Simulation summary

C26H10N4 [P-1] (at 6 GPa) was studied in PET-OMat-S+D3(BJ) (machine-learned potential) (remark: without LO-TO splitting), where its highest-frequency Γ mode without LO–TO splitting equals 3196 1/cm.
Within DFT (r2SCAN), Au12Pb3Sb [Fmm2] is found to have a volume per atom of 21.0 Å^3/atom.
Ga4TeSe2S [P3m1] was studied in r²SCAN+D3(BJ), where its volume per atom equals 25.2 Å^3/atom.
BaFePdP2 [F222] (in the BaFeNiP2 lattice) was studied in DFT (r2SCAN) (remark: doubtful: the cells may be in different spin or electronic states, so their differences needn't come from the stated change), where its Voigt–Reuss–Hill shear modulus equals 49.46 GPa and its E_Hill equals 126.5 GPa.
CaZrSO6 [P312] was studied in PET-OMat-S (machine-learned potential) (remark: without LO-TO splitting), where its highest-frequency Γ mode without LO–TO splitting equals 723 1/cm.
Hf4ZrSnN8 [Amm2] (-1.2% uniaxial strain along [010]) was studied in DFT (PBEsol) (remark: doubtful: the gap is so narrow that the bands may be crossed or inverted), where its theoretical bandgap equals 0.02 eV.
Within DFT-LDA, alpha-Ti (+2.25% [0001]/[11-20] shear strain) is found to have a theoretical bandgap of 0.00 eV. When unstrained Ti (P63/mmc) is measured, the band gap is 0 eV (a metal, no gap).
A sheet of C3NH5Cl was studied in rVV10, where its CBM depth below vacuum equals 2.65 eV.
Within DFT (PBEsol), Ni7Si [Fm-3m] (uniaxially strained by +2.4% along [111], zero transverse strain) is found to have a density of states N(E) averaged over approximately EF ± 0.2 eV of 1.290 states/eV per atom, a DOS spin polarization near EF of -64.14 %, a maximum local spin moment of 0.615 μB, an E_strained − E_unstrained of 6.898 meV per atom and a σ_uniaxial (tensile > 0) of 9.146 GPa.
Within rVV10, MnRe2O8 [P-3m1] (+1% isotropic strain within the (0001) plane) (remark: not the ground state) is found to have a maximum local spin moment of 4.168 μB, an E_strained − E_unstrained of 0.566 meV per atom and a mean biaxial stress (tension positive) of 0.557 GPa.
Ni2AgSn6 [C2/m] (+1.5% equibiaxial strain in (001), other strain components zero) was studied in DFT (r2SCAN), where its theoretical bandgap equals 0.00 eV.
Within DFT (PBEsol), Fe5Ir4 [I4/mmm] (+1.2% [110]/[001] shear strain) (remark: not the ground state) is found to have a mean nearest-neighbor separation of 2.541 angstrom, a shortest Fe–X distance (X in the first shell) of 2.516 angstrom and a distance from Fe to its farthest first-shell neighbor of 2.638 angstrom.
Within DFT-LDA, Pb2GaNbO6 [Fm-3m] is found to have a directional harmonic mean hole mass ⟨1/mh*⟩⁻¹ of 0.456 mₑ.
Y2BiTe [Fd-3m] was studied in TM (remark: doubtful: it includes the strain energy of another functional's geometry), where its formation energy per atom equals -1.20 eV/atom.
NiAg2CuIn2 [P3m1] was studied in DFT-LDA, where its density of states N(E) averaged over approximately EF ± 0.2 eV equals 0.327 states/eV per atom.
Rb2MnFeC6N6 [Fm-3m] (in the Cs2MnFeC6N6 lattice) was studied in hybrid DFT (HSE06) (remark: doubtful: a control may not isolate what it is meant to, or may not be quite as described), where its maximum local spin moment equals 0.993 μB.